| Compound | Symmetry | Case | Functional | Remark | Volume [Å³ per atom] | observed |
|---|---|---|---|---|---|---|
| GeSc2S2Te2 | Imm2 | +1.5% strain applied along the [010] axis | r2SCAN+rVV10 | - | 25 | - |
| HfZrTi2Te8 | P2/m | -2.25% strain applied along the [100] axis | r2SCAN+D3(BJ) | - | 28 | - |
| Ag2Co2TiSe6 | P-31m | - | DFT (PBEsol) | - | 19 | - |
| LiY2RuO6 | P2_1/c | - | DFT (PBEsol) | - | 11 | - |
| RuCu3Al5 | I-4m2 | +2.4% uniaxial strain along [100] | DFT (PBEsol) | - | 16 | - |
| cubic perovskite potassium metatantalate | - | optimized from Pm-3m input geometry | optB88-vdW | - | 13 | volume = 12.69 Å³/atom (298 K, diffraction) |
| YCuO3 | Pm-3m | - | SevenNet-0 (machine-learned potential) | - | 11 | - |
| La2Pd4Pt2Al | C2/m | +1.2% strain applied along the [001] axis | CHGNet 0.3.0 (machine-learned potential) | - | 19 | - |
| RhPdIn2 | P4/mmm | P4/mmm order with 33% unlike pairs | rVV10 | - | 18 | - |
| Y6Ir3CoNi2Zn3 | Imm2 | - | DFT (r2SCAN) | - | 19 | - |
| BaGa2Se2Te2 | Cccm | - | WC | - | 32 | - |
| Nb2WVO8 | Cmmm | - | r2SCAN+D3(BJ) | not the ground state | 11 | - |
| rock-salt YN | Fm-3m | -1.5% biaxial strain in the (111) plane | MACE-MPA-0+D3(BJ) (machine-learned potential) | - | 14 | unstrained YN (Fm-3m): volume = 14.50 Å³/atom (diffraction) |
| CeLaCd3Pb3 | P-4m2 | +1.2% biaxial strain in the (100) plane | DFT (PBEsol) | - | 26 | - |
| Nb5Mn4Cu | P4/mmm | - | DFT (r2SCAN) | - | 14 | - |
| LiTiPtGa | F-43m | - | hybrid DFT (HSE06) | - | 14 | - |